crystal, space group, case, theory, remark, result, expt.
Na2HgBr2Cl2, Cmmm, -, HSE06, doubtful: it includes the strain energy of another functional's geometry, energy of mixing from Na2HgBr4 and Na2HgCl4 in the Cmmm structure -12.33 meV/atom, -
Cr2MoRh9, P-3m1, -, r2SCAN-L, -, calculated band gap 0.00 eV, -
KLiCdS2, P3m1, -, r2SCAN, -, mean electron effective mass 0.25 m_e, -
B1 indium nitride, -, -0.8% (110) biaxial strain, PBEsol, -, volume 12.4 Å³/atom, unstrained InN (P63mc): volume = 15.39 Å³/atom (diffraction)
La2PtPdP2, P-6m2, -, PBEsol, -, lowest optical phonon at the zone centre (negative if imaginary) 43.85 cm⁻¹; resistivity from phonons at 300 K (in the basal plane) 37.29 μΩ cm; resistivity from phonons at 300 K (along c) 163.5 μΩ cm; electron-phonon coupling constant λ 0.237; electrons' mean free path at 300 K 7.927 nm, -
Ti2NiAu, P4mm, -, HSE06, doubtful: it includes the strain energy of another functional's geometry, formation energy -0.35 eV/atom, -
ordered Ta0.5Nb0.5, Fd-3m, -, PBEsol, -, volume 17.6 Å³/atom, -
BaSe3 (barium triselenide), Aea2, -, PBEsol+D3(BJ), -, volume 28.7 Å³/atom, BaSe3 (P-421m): volume = 28.15 Å³/atom (diffraction)
VCu, P4/nmm, at a pressure of 16 GPa, HSE06, without LO-TO splitting, highest zone-center phonon frequency 322 cm-1, -
Mn3Pd2PtNi6, C2/m, -, PBEsol, -, calculated band gap 0.00 eV, -
Ba2SrMgAg2, I4/mmm, -, PBEsol, -, longitudinal speed of sound in a polycrystal 2.876 km/s; transverse speed of sound in a polycrystal 1.580 km/s; elastic Debye temperature 163.7 K, -
K2HfF4Br2, C2/m, -, DD-PBE0, -, calculated band gap 8.87 eV, -
TaMn3Ge2C2, P3m1, -, AM05, doubtful: it includes the strain energy of another functional's geometry, formation energy -0.20 eV/atom, -
TaAs2 (tantalum diarsenide), P6422, -, v2-sregTM, doubtful, density of states within about 0.2 eV of the Fermi level 0.482 states/eV per atom, -
AlSiP, P3m1, -, DD-PBE0, -, calculated smallest direct gap 2.518 eV, -
Ba2ZrPbO6, I4/m, -, r2SCAN-L, -, mean electron effective mass 0.39 m_e, -